{"compound": "La2FeAlO6", "space_group": "R-3", "system": "-1.2% uniaxial strain along [1-100]", "method": "PET-OMat-S (machine-learned potential)", "E(ε) − E(0) [meV atom⁻¹]": -0.491, "σ (uniaxial, tension positive) [GPa]": -2.598}
{"compound": "WTiV₂O₈", "space_group": "Pm, no. 6", "system": "shear strain of +3.6% between the [010] and [001] directions", "method": "DFT (PBE)", "calculated band gap [eV]": 0.00}
{"compound": "ordered ReS₁.₂₅Se₀.₂₅Te₀.₅", "space_group": "P3m1, no. 156", "system": "at a pressure of 2 GPa", "method": "r2SCAN+D3(BJ)", "average DOS within approximately ±0.4 eV of the Fermi level [states/eV per atom]": 0.709}
{"compound": "CdCl₂", "system": "2D form", "method": "PBEsol+D3", "minimum optical phonon frequency ω_min at the Γ point (imaginary modes negative) [1/cm]": 132.3}
{"compound": "NaYBi", "space_group": "I4/mmm", "system": "-4.5% biaxial strain in the (001) plane, other dimensions held", "method": "DFT (PBE)", "average DOS within approximately ±0.2 eV of the Fermi level [states/eV per atom]": 0.563, "E(ε) − E(0) [meV atom⁻¹]": 45.89, "average in-plane stress (tensile positive) [GPa]": -5.673}
{"compound": "Sr2HfTiO6", "space_group": "P4/mmm", "system": "at 8 GPa", "method": "PET-MAD-S 1.6 (machine-learned potential)", "atomic volume [Å3/atom]": 12.4}
{"compound": "AlB3As4", "space_group": "P-6m2", "method": "PET-OMat-S (machine-learned potential)", "remark": "doubtful: it includes the strain energy of another functional's geometry", "ΔHf [eV atom⁻¹]": 0.69}
{"compound": "PbCdS₂", "space_group": "R3m, no. 160", "method": "DFT (PBE)", "unit-cell parameter a [Å]": 4.253, "unit-cell parameter c [Å]": 46.86, "mass density [g cm⁻³]": 5.208, "average nearest-neighbor distance ⟨dNN⟩ [Å]": 2.665}
{"compound": "PdNi", "space_group": "P-6m2", "system": "+0.75% biaxial strain in the (10-10) plane", "method": "SCAN", "average DOS within approximately ±0.2 eV of the Fermi level [states/eV per atom]": 1.961, "mean Fermi velocity ⟨vF⟩ [10⁵ m/s]": 2.055, "DOS spin polarization near EF [%]": -86.19, "maximum local spin moment [μ_B]": 0.953}
{"compound": "CaSbCl", "space_group": "Fmmm, no. 69", "method": "DFT (PBE)", "atomic volume [Å3/atom]": 28.0}
{"compound": "ordered Ga₀.₅Al₀.₅As₀.₅Sb₀.₅", "space_group": "Pm, no. 6", "method": "DFT (PBEsol)", "ΔHf [eV atom⁻¹]": -0.21}
{"compound": "Zr₃V₂GaSn₃", "space_group": "P6₃/mcm, no. 193", "method": "DFT (PBE)", "magnetic moment per atom [Bohr magnetons per atom]": 0.00}
{"compound": "ordered Ga₀.₂₅In₀.₇₅P", "space_group": "Cm, no. 8", "method": "r2SCAN meta-GGA", "atomic volume [Å3/atom]": 24.3}
{"compound": "zinc-blende MgO", "method": "r2SCAN meta-GGA", "ΔE relative to the B1 phase [meV atom⁻¹]": 153.6}
{"compound": "LiCaSb", "space_group": "P4/nmm, no. 129", "system": "+3% biaxial strain parallel to (001), zero out-of-plane strain", "method": "PET-OMat-S+D3(BJ) (machine-learned potential)", "E(ε) − E(0) [meV atom⁻¹]": 12.72, "average in-plane stress (tensile positive) [GPa]": 2.659}
{"compound": "ordered GaSe₀.₅S₀.₅", "space_group": "P6₃mc, no. 186", "method": "PBE+D3(BJ)", "atomic volume [Å3/atom]": 23.0}
{"compound": "LiInSnO₄", "space_group": "Pmc2₁, no. 26", "method": "DFT (PBE)", "effective mass of electrons [mₑ]": 0.27}
{"compound": "Ti₈Al₄CN₃", "space_group": "P-3m1, no. 164", "system": "(0001) in-plane biaxial strain of +1%", "method": "DFT (PBEsol)", "average DOS within approximately ±0.4 eV of the Fermi level [states/eV per atom]": 0.446, "E(ε) − E(0) [meV atom⁻¹]": 2.533, "average in-plane stress (tensile positive) [GPa]": 3.136}
{"compound": "CaMnO2", "space_group": "I41/amd", "method": "r2SCAN meta-GGA", "effective mass of electrons [mₑ]": 0.95}
{"compound": "Li₄AuCuSb₂", "space_group": "R3m, no. 160", "method": "PBE0", "calculated lowest direct bandgap [eV]": 1.216}
{"compound": "RhCu2Al3", "space_group": "Fmm2", "system": "at 5 GPa", "method": "r2SCAN meta-GGA", "average DOS within approximately ±0.2 eV of the Fermi level [states/eV per atom]": 0.330}
{"compound": "Ba2RuNbO6", "space_group": "P4/mmm", "system": "+3% biaxial strain in the (001) plane", "method": "RPBE", "calculated band gap [eV]": 0.00}
{"compound": "M'-YTaO4", "space_group": "P2/c", "system": "-1.2% biaxial strain in the (001) plane", "method": "DFT (PBEsol)", "calculated band gap [eV]": 3.98, "expt.": "YTaO4 (P2/c): optical gap 5.1 eV (at an unstated temperature, from absorption and luminescence, on a powder)"}
{"compound": "ordered W₀.₅Mo₀.₅Se₂", "space_group": "P-6m2, no. 187", "system": "(0001) in-plane biaxial strain of +1.5%", "method": "GFN1-xTB (tight binding)", "remark": "without LO-TO splitting", "highest Γ-point phonon frequency [1/cm]": 298}